Compound	Symmetry	System	Functional	Calculated lowest direct band-gap energy E_dir [eV]	observed
tungstenite (WS2)	P63/mmc	+2.25% [11-20]/[0001] shear strain	LDA (VWN)	1.832	WS2 (P63/mmc): smallest direct gap 1.97 eV (roughly, as the A exciton's energy, at an unstated temperature, by spectroscopic ellipsometry, on exfoliated multilayer flakes)
In2GeBr2I2	C2/m	on the lattice of In2SnBr2I2	DD-RSH-CAM	1.996	-